DFT results

tetragonal Ge4 S1 Se3 in No. 123 by PBEsol => atomic volume 20.9 A^3/atom
monoclinic C3 Hf1 Si3 Ta5 in No. 8, -3% biaxial strain in the (001) plane by PBEsol => atomic volume 13.5 A^3/atom
cubic perovskite BaTiO₃ by AM05 => atomic volume 12.6 A^3/atom; vs measured: volume = 12.86 Å³/atom (diffraction)
cubic SrTiO3 in Pm-3m, -1% biaxial strain in the (111) plane by PET-OMAD-S (machine-learned potential) => atomic volume 11.6 A^3/atom; vs measured: unstrained SrTiO3 (Pm-3m): volume = 11.85 Å³/atom (diffraction)
Ca3AuN in Pm-3m by SevenNet-l3i5 (machine-learned potential) => atomic volume 22.7 A^3/atom; vs measured: volume = 22.42 Å³/atom (diffraction)
Cu by PBE => atomic volume 12.0 A^3/atom; vs measured: volume = 11.79 Å³/atom (293 K, diffraction)
O3-type NaCrS₂ by r2SCAN => atomic volume 17.9 A^3/atom; vs measured: volume = 17.67 Å³/atom (4 K, diffraction)
tetragonal Al1 Bi2 Co1 O6 in No. 123 by CHGNet 0.3.0 (machine-learned potential) => atomic volume 11.1 A^3/atom
Hf5SnN6 in C2/m, -1.2% biaxial strain in the (010) plane by MACE-MPA-0 (machine-learned potential) => atomic volume 12.0 A^3/atom
tetragonal Al2 Nb1 in No. 139, at 9 GPa by PBE => atomic volume 15.4 A^3/atom
monoclinic Fe1 Na4 O3 in No. 9, spins ferromagnetic by PBEsol => atomic volume 14.8 A^3/atom; vs measured: Fe1 Na4 O3 (Cc): volume = 14.99 Å³/atom (diffraction)
trigonal Ge1 O8 Pb2 Si1 in No. 143 by SevenNet-l3i5 (machine-learned potential) => atomic volume 22.1 A^3/atom
zinc-blende AlP, -1.6% uniaxial strain along [110] by PET-OMAD-S (machine-learned potential) => atomic volume 20.3 A^3/atom
KSrHfBiO6 in F-43m, +0.75% biaxial strain in the (111) plane by PBE => atomic volume 14.7 A^3/atom
hexagonal Ga1 Sc6 Te2 in No. 189 by r2SCAN => atomic volume 22.5 A^3/atom
rhombohedral Bi1 K1 O2 in No. 166, at 2.5 GPa by PET-OMat-S (machine-learned potential) => atomic volume 17.4 A^3/atom; vs measured: Bi1 K1 O2 (C2/c) at ambient pressure: volume = 18.92 Å³/atom (diffraction)
tetragonal Co2 Fe1 Ni1 in No. 123, +3.6% biaxial strain in the (001) plane by EAM (force field) => atomic volume 11.2 A^3/atom
cubic Ag1 Cl6 Cs2 Y1 in No. 225 by LDA => atomic volume 28.0 A^3/atom
tetragonal Cu2 In2 Sb1 Sn1 in No. 115, +1.5% biaxial strain in the (001) plane by PBEsol => atomic volume 21.7 A^3/atom
rhombohedral Al1 As4 Ga3 in No. 160 by PBEsol => atomic volume 22.7 A^3/atom
tetragonal Pb5 S2 Se2 Te1 in No. 107 by PET-MAD-S 1.6 (machine-learned potential) => atomic volume 29.8 A^3/atom
Cs₂AgSbBr₆ double perovskite in No. 225 by PET-OMat-S (machine-learned potential) => atomic volume 36.8 A^3/atom
hexagonal Bi1 Se1 in No. 194 by PET-OMat-S (machine-learned potential) => atomic volume 28.1 A^3/atom; vs measured: Bi1 Se1 (Fm-3m): volume = 26.87 Å³/atom (diffraction)
cubic perovskite SrFeO₃ in No. 221 by CHGNet 0.3.0 (machine-learned potential) => atomic volume 12.0 A^3/atom